Crystal & Space group & Case & Method & Remark & Result & experiment \\
\hline
HgLi2GeO4 & #20 & under uniaxial strain of +3% in the [010] direction & HSE06@PBE & - & calculated smallest direct gap 2.947 eV & - \\
ordered TiAl0.5Ga0.5O3 & #146 & +1.5% isotropic strain within the (0001) plane & DFT (PBEsol) & - & magnetic moment 0.20 μB per atom & - \\
GdGaAl2O6 & Cm & - & DFT (r2SCAN) & - & hole mass (harmonic mean over directions) 1.899 m_e; largest spin moment on one atom 6.755 μB & - \\
MnFe6Co & P4/mmm & -1% biaxial strain in the (001) plane & PET-OMat-S (machine-learned potential) & - & volume 11.2 Å³ per atom & - \\
MgPbGe2N4 & Cm & - & SevenNet-0 (machine-learned potential) & - & volume 14.4 Å³ per atom & - \\
ThB2C & #166 & - & MACE-MPA-0 (machine-learned potential) & - & lowest optical phonon at the zone centre (negative if imaginary) 81.39 cm⁻¹ & - \\
Pb2SiSe4 & #14 & +1.5% isotropic strain within the (001) plane & DFT (PBEsol) & - & lattice constant a 8.587 Å; lattice constant b 7.243 Å; lattice constant c 13.44 Å; density 6.352 g/cm³; mean distance to the nearest neighbour 2.467 Å; shortest distance from Se to its first shell of neighbours 2.283 Å & Pb2SiSe4 (P21/c): a = 8.567, b = 7.074, c = 13.616 Å (diffraction, on the paper's own axes) \\
wurtzite CdSe & #186 & - & MACE-MPA-0+D3(BJ) (machine-learned potential) & - & shear modulus (Hill average) 11.58 GPa; Young's modulus (Hill average) 31.96 GPa; elastic constant C11 59.67 GPa; elastic constant C12 39.04 GPa; elastic constant C13 31.31 GPa; elastic constant C33 75.14 GPa & shear modulus = 15.29 GPa (polycrystal, 295 K, from pulse-echo speeds of sound), Young's modulus = 42 GPa, C11 = 74.9 GPa (wurtzite, single crystal, 298 K, adiabatic), C12 = 45.16 GPa (hexagonal, single crystal, 298 K), C13 = 39.3 GPa (single crystal, 298 K), C33 = 81.7 GPa \\
In2GaAlN4 & Pm & +1% biaxial strain in the (010) plane & GFN1-xTB (tight binding) & - & volume 14.9 Å³ per atom & - \\
ordered SnS1.5Se0.5 & #6 & - & r²SCAN+rVV10 & doubtful: it includes the strain energy of another functional's geometry & energy relative to the P21/m order 1.374 meV/atom & - \\
half-Heusler CoTiSb & #216 & +2.4% equibiaxial strain in (111), other strain components zero & SCAN & - & calculated band gap 1.01 eV & - \\
ordered MnSe0.5Te0.5 & #187 & - & DFT (PBE) & - & volume 21.3 Å³ per atom & - \\